DFT results

- PtNi2 (space group P2/m), +1% biaxial strain in the (001) plane: GGA-PBEsol lattice constant a 4.442 Å, cell length b 2.661 Å, cell parameter along the c axis 6.230 Å, density ρ 14.10 g/cc, average nearest-neighbor distance 2.516 Å, shortest center-to-vertex distance in the Ni coordination polyhedron 2.504 Å
- Rb2WTlF6 (space group Fm-3m): GGA-PBEsol lattice constant a 9.291 Å, density ρ 5.575 g/cc, average nearest-neighbor distance 2.338 Å
- HfTiO4 (space group P21212), -2% biaxial strain in the (001) plane: GGA-PBE lattice constant a 4.637 Å, cell length b 5.012 Å, cell parameter along the c axis 5.798 Å, density ρ 7.155 g/cc, average nearest-neighbor distance 1.951 Å, shortest center-to-vertex distance in the O coordination polyhedron 1.892 Å [observed: unstrained HfTiO4 (Pbcn): density = 7.21 g/cm³]
- SrPbF4 (space group R-3m): GGA-PBE lattice constant a 4.197 Å, cell parameter along the c axis 20.51 Å, density ρ 5.903 g/cc, average nearest-neighbor distance 2.549 Å, shortest center-to-vertex distance in the Sr coordination polyhedron 2.532 Å, maximum first-shell bond length around strontium 2.558 Å
- YCo3Ga2 (space group P6/mmm): GGA-PBE lattice constant a 8.978 Å, cell parameter along the c axis 3.838 Å [observed: a = 8.819, c = 4.056 Å (diffraction)]
- Hf2Ti3N5 (space group Immm): GGA-PBEsol lattice constant a 3.067 Å, cell length b 4.348 Å, cell parameter along the c axis 15.30 Å, density ρ 9.290 g/cc, average nearest-neighbor distance 2.136 Å
- Li2CdSiSe4 (space group I-4), -1.2% biaxial strain in the (001) plane: GGA-PBEsol lattice constant a 5.840 Å, cell parameter along the c axis 11.15 Å, density ρ 4.105 g/cc, average nearest-neighbor distance 2.391 Å, shortest center-to-vertex distance in the Se coordination polyhedron 2.285 Å, maximum first-shell bond length around selenium 2.621 Å
- MgS (space group P6_3mc), at a pressure of 12 GPa: GGA-PBEsol lattice constant a 3.837 Å, cell parameter along the c axis 12.14 Å, density ρ 2.418 g/cc, average nearest-neighbor distance 2.324 Å, average nearest-neighbor distance at the 4-coordinate Mg site 2.326 Å [observed: MgS (cubic, Fm-3m) at ambient pressure: density = 2.68 g/cm³ (theoretical density)]
- Pt2TeSe3 (space group P2/m), +1% biaxial strain in the (001) plane: r²SCAN+D3(BJ) lattice constant a 6.669 Å, cell length b 3.853 Å, cell parameter along the c axis 10.18 Å, density ρ 9.583 g/cc, average nearest-neighbor distance 2.553 Å, shortest center-to-vertex distance in the Pt coordination polyhedron 2.515 Å
- Mo2Sn3S10 (space group C2/m), uniaxially strained by -2.4% along [010]: rev-vdW-DF2 lattice constant a 22.21 Å, cell length b 3.395 Å, cell parameter along the c axis 8.579 Å, density ρ 4.561 g/cc, average nearest-neighbor distance 2.498 Å, shortest center-to-vertex distance in the Sn coordination polyhedron 2.536 Å
- NiZnSn8 (space group C222), under biaxial strain of +1.5% in the (100) plane: GGA-PBE lattice constant a 6.390 Å, cell length b 12.06 Å, cell parameter along the c axis 6.575 Å, density ρ 7.040 g/cc, average nearest-neighbor distance 2.769 Å, shortest center-to-vertex distance in the Zn coordination polyhedron 2.917 Å
- Ir4Cd (space group R-3m): r²SCAN lattice constant a 2.764 Å, cell parameter along the c axis 34.22 Å, density ρ 19.38 g/cc, average nearest-neighbor distance 2.711 Å, shortest center-to-vertex distance in the Cd coordination polyhedron 2.764 Å, maximum first-shell bond length around cadmium 2.904 Å
- HfTi3Si4 (space group P2_1/m): r²SCAN lattice constant a 5.059 Å, cell length b 3.667 Å, cell parameter along the c axis 13.23 Å, density ρ 5.880 g/cc, average nearest-neighbor distance 2.501 Å, angle between the a and c axes of the conventional cell 90.44 degrees
- MgZn4SeTe4 (space group Imm2), -1.2% uniaxial strain along [001]: GGA-PBE lattice constant a 4.373 Å, cell length b 4.375 Å, cell parameter along the c axis 30.43 Å, density ρ 4.992 g/cc, average nearest-neighbor distance 2.643 Å, shortest center-to-vertex distance in the Mg coordination polyhedron 2.777 Å
- CdHfSi2O7 (space group C2), under biaxial strain of -0.8% in the (100) plane: GGA-PBEsol lattice constant a 6.830 Å, cell length b 8.495 Å, cell parameter along the c axis 4.697 Å, density ρ 5.726 g/cc, average nearest-neighbor distance 1.720 Å, shortest center-to-vertex distance in the Cd coordination polyhedron 2.201 Å
- Si2CSn (space group R3m), at a pressure of 4 GPa: rev-vdW-DF2 lattice constant a 3.050 Å, cell parameter along the c axis 24.00 Å, density ρ 4.815 g/cc, average nearest-neighbor distance 2.085 Å, shortest center-to-vertex distance in the Si coordination polyhedron 1.865 Å, maximum first-shell bond length around silicon 1.905 Å